How well do first-principles methods describe Na2Au (I4/mcm)?

Volume: calculated: revPBE 26.93 Å³/atom; PET-OMAD-S (machine-learned potential) 24.63 Å³/atom; DFT-PBEsol 24.56 Å³/atom; PBEsol+D3(BJ) 22.72 Å³/atom; DFT-r2SCAN 24.89 Å³/atom; PET-MAD-S 1.6 (machine-learned potential) 24.78 Å³/atom; SevenNet-0 (machine-learned potential) 25.94 Å³/atom; r²SCAN+rVV10 24.43 Å³/atom; MACE-MPA-0 (machine-learned potential) 26.04 Å³/atom; AM05 24.97 Å³/atom; SevenNet-l3i5 (machine-learned potential) 26.09 Å³/atom; DFT-PBE 25.77 Å³/atom; DFT (LDA) 23.11 Å³/atom; optB88-vdW 25.22 Å³/atom | expt.: 25.31 Å³/atom (diffraction)
Lattice constant a: calculated: DFT-PBEsol 7.28 Å; DFT (LDA) 7.111 Å; DFT-PBE 7.374 Å | expt.: 7.402 Å (Fe2B type); 7.417 Å (CuAl2 type)
Lattice constant c: calculated: DFT-PBE 5.67 Å; DFT-PBEsol 5.56 Å; DFT (LDA) 5.484 Å | expt.: 5.522 Å (CuAl2 type)